First-principles data

NiPd (P-6m2) / EAM (force field) / lowest ω_opt(Γ) (< 0 if imaginary) 98.70 cm^-1
HfO6PbSr2 (Fm-3m) / DFT (r2SCAN) / E_f -2.79 eV atom⁻¹
MoO5W (I4mm), at p = 5 GPa / rev-vdW-DF2 / average volume per atom 17.0 Å3/atom
Cl3I3Ti2 (Pm), +1.5% [010] uniaxial strain / PBE+D3(BJ) / net magnetization 0.01 μB per atom
O8Ta2TiY (C2) / DFT-PBEsol / net magnetization 0.08 μB per atom
In7P3Sb4 (Imm2) / PET-OMat-S (machine-learned potential) / E_f -0.12 eV atom⁻¹
manganese iodide (P-3m1), at p = 8 GPa / DFT (LDA) (remark: not the ground state; without LO-TO splitting) / highest optical phonon frequency at Γ 224 cm^-1
NbO10Ta3 (Pmm2) / SCAN / direction-averaged hole mass m_h (harmonic mean) 1.834 m_e
GaS, sheet, +1.6% uniaxial strain in its plane, at right angles to a shortest lattice vector, other dimensions held / DFT-PBE / E(ε) − E(0) 1.559 meV atom⁻¹ / uniaxial stress (tension positive) 1.267 N/m
NaPSeTe (R3m) / PET-MAD-S 1.6 (machine-learned potential) (remark: without LO-TO splitting) / highest optical phonon frequency at Γ 314 cm^-1
AlNbO7Sr3 (I4mm) / MACE-MPA-0 (machine-learned potential) / arithmetic mean of the Voigt and Reuss shear moduli 58.48 GPa / Hill-averaged Young's modulus 148.6 GPa / C11 248.9 GPa / C12 75.54 GPa / C13 84.48 GPa / C33 97.00 GPa
AgMg5 (R32) / PW91 / E_f -0.08 eV atom⁻¹
Cu2NiO3 (P42/mmc), +1.2% [110] uniaxial strain / AM05 / calculated bandgap energy 0.00 eV
GeNi6Si (P4/mmm), +2% (001) biaxial strain / DFT-PBEsol / strain perpendicular to the (001) plane -2.148 %
boron phosphide (P-6m2), -1% (0001) biaxial strain / GFN1-xTB (tight binding) / direction-averaged hole mass m_h (harmonic mean) 0.293 m_e / E(ε) − E(0) 5.835 meV atom⁻¹ / average in-plane normal stress (+ tensile, − compressive) -6.035 GPa
CuK5Sb2 (R-3m), +1.2% (0001) biaxial strain / DFT-PBEsol / calculated E_g (direct) 0.925 eV
As4Ga5Sb (I-4m2) / DFT-PBEsol / calculated density 5.365 g/cc / average nearest-neighbour interatomic distance 2.480 Å / a 4.074 Å / cell length c 28.73 Å / ⟨d_NN⟩ (As site, 4-fold coordination) 2.468 Å
Al3As2P (I-4m2) / DFT-PBEsol (remark: doubtful) / electron band mass 0.32 m_e
AlIn2N3 (P3m1) / PET-OMAD-S (machine-learned potential) / average volume per atom 13.8 Å3/atom
RbK2Mn2F7 (I4/mmm), +1% biaxial strain in the (001) plane / DFT-PBE (remark: not the ground state) / net magnetization 0.83 μB per atom
PtSn4 (Ccce) / DFT-PBE / density of states within about 0.2 eV of the Fermi energy 0.304 states/eV per atom
C2SiN4 (Cc) / DFT-PBE / average volume per atom 7.6 Å3/atom
AgCrS4Zr (P2/m) / DFT-PBEsol (remark: doubtful: it includes the strain energy of another functional's geometry) / E_f -0.92 eV atom⁻¹
HfPt3Si4 (Pm) / r2SCAN+rVV10 / E_f -0.59 eV atom⁻¹
MnFeNi2 (Pmmm), +1.5% biaxial strain in the (010) plane, other dimensions held / MACE-MPA-0 (machine-learned potential) / E(ε) − E(0) 4.802 meV atom⁻¹ / average in-plane normal stress (+ tensile, − compressive) 4.251 GPa
PdSi2Ti (Pmn21) / MACE-MPA-0 (machine-learned potential) (remark: without LO-TO splitting) / highest optical phonon frequency at Γ 280 cm^-1
hexagonal BTO, -2% (0001) biaxial strain / MACE-MPA-0 (machine-learned potential) / average volume per atom 13.2 Å3/atom [experiment: unstrained BaTiO3 (P63/mmc): volume = 13.21 Å³/atom (296 K, diffraction)]
Al2NP (R3m) / PET-MAD-S 1.6 (machine-learned potential) / lowest ω_opt(Γ) (< 0 if imaginary) 165.7 cm^-1
PrN (Fm-3m), +0.5% biaxial strain in the (001) plane / DFT (r2SCAN) / average volume per atom 16.4 Å3/atom [experiment: unstrained PrN (Fm-3m): volume = 16.93 Å³/atom (diffraction)]
Ta8C5 (R-3m) / SevenNet-l3i5 (machine-learned potential) / average volume per atom 13.3 Å3/atom
O3-NaO2Sc, +3% (0001) biaxial strain / GW (G0W0@PBEsol) / calculated E_g (direct) 6.592 eV
alane (Pnnm), -1.5% (010) biaxial strain / DFT-PBEsol / a 5.344 Å / cell parameter along the b axis 7.414 Å / cell length c 5.665 Å / calculated density 1.332 g/cc / average nearest-neighbour interatomic distance 1.703 Å / shortest Al nearest-neighbour distance 1.677 Å [experiment: AlH3 (Pnnm): a = 5.381, b = 7.356, c = 5.775 Å (293 K, diffraction, on the paper's own axes); unstrained AlH3 (R-3c): density = 1.48 g/cm³]